| crystal | space group | system | theory | remark | result | experiment |
|---|---|---|---|---|---|---|
| Na2PbCl4 | Cmmm, no. 65 | - | HSE06 | - | calculated band gap 4.6 eV | - |
| ordered In0.4Al0.6As | I-4m2, no. 119 | pressurized to 2 GPa | PET-MAD-S 1.6 (machine-learned potential) | - | cell volume per atom 24 Å3/atom | - |
| LaNi2In | R-3m, no. 166 | - | optB88-vdW | - | electronic density of states near the Fermi level (within about 0.2 eV) 0.698 states/eV per atom; mean Fermi velocity ⟨vF⟩ 4.274 10⁵ m/s | - |
| Zn2ZrN2 | P-3m1 | on the lattice of Mg2ZrN2 | PBEsol | without LO-TO splitting | ω_max(Γ) 485 cm^-1 | - |
| RbKBr2 | Fm-3m | - | mTASK | - | calculated band gap 8.8 eV | - |
| InGaSSe | Cm | -0.75% biaxial strain in the (001) plane | MACE-MPA-0+D3(BJ) (machine-learned potential) | - | cell volume per atom 24 Å3/atom | - |
| InAl4P4Sb | R3m | - | vdW-DF-C09 | - | directional harmonic mean hole mass ⟨1/mh*⟩⁻¹ 0.284 m_0 | - |
| VCr3 | Immm | - | PBEsol | - | wavenumber of the lowest-lying optical phonon at the Brillouin zone centre (negative if imaginary) 231.4 cm^-1 | - |
| Sr2CdBi2 | Cmc2_1, no. 36 | - | SOGGA11 | - | calculated band gap 0.2 eV | - |
| InAlB2P4 | Pmm2 | at 7.5 GPa | HSE06 | - | longest B–X distance (X = first-shell neighbor) 2.036 angstrom; relative volume change -5.844 % | - |
| LiNbO3-type ZnTiO3 | - | biaxially strained by +1.5% in the (0001) plane | r2SCAN | - | static dielectric constant 38 | unstrained ZnTiO3 (R-3): static permittivity = 19 (ceramic, at 10 GHz) |
| cubic Laves phase ZrCo2 | - | +1.6% uniaxial deformation along [001] | PBEsol | - | cell volume per atom 13 Å3/atom | unstrained ZrCo2 (Fd-3m): volume = 13.89 Å³/atom (diffraction) |
| RbMgSbI6 | P312, no. 149 | pressurized to 8 GPa | r2SCAN | - | calculated lowest direct band-gap energy E_dir 2.386 eV | - |
| Pd2AgSn | Fm-3m, no. 225 | - | MACE-MPA-0 (machine-learned potential) | - | ΔHf -0.4 eV per atom | - |
| Ge3C | R-3m, no. 166 | - | HSE06 | - | electronic density of states near the Fermi level (within about 0.2 eV) 0.053 states/eV per atom | - |
| CaZn4S5 | I-4m2, no. 119 | - | SCAN | - | directional harmonic mean hole mass ⟨1/mh*⟩⁻¹ 0.868 m_0 | - |
| Ba2GaSbO6 | Fm-3m, no. 225 | - | PBEsol | - | calculated lowest direct band-gap energy E_dir 0.467 eV | - |
| ZnNi2In | P6_3/mmc, no. 194 | - | PBEsol | - | elastic stiffness constant C33 227.1 GPa; elastic stiffness constant C44 51.77 GPa; Poisson's ratio (Hill) 0.321; longitudinal acoustic velocity (polycrystalline average) 4.933 km s⁻¹; polycrystalline transverse sound velocity 2.535 km s⁻¹; Debye temperature ΘD from the average sound velocity 351.5 K | - |
| Ba2Sr2Bi2O | I4/mmm, no. 139 | - | HSE12+SOC | - | electron band mass 0.22 m_0 | - |
| Hf3SeS2 | Cmcm, no. 63 | - | LDA | doubtful: it includes the strain energy of another functional's geometry | formation energy referenced to the P63/mmc phases of HfSe and HfS 18.48 meV atom⁻¹ | - |
| Ni6In2N | Fm-3m | - | PET-OMat-S (machine-learned potential) | - | ΔHf -0.1 eV per atom | - |
| MnPt3 | Pm-3m, no. 221 | in the unit cell of MnFe3 | HSE06 | - | calculated band gap 0.0 eV | - |
| CoNiGeSi3 | R3m, no. 160 | - | r2SCAN | without LO-TO splitting | ω_max(Γ) 384 cm^-1 | - |
| ScBiO4 | C2/c, no. 15 | - | PBEsol | - | ΔHf -2.0 eV per atom | - |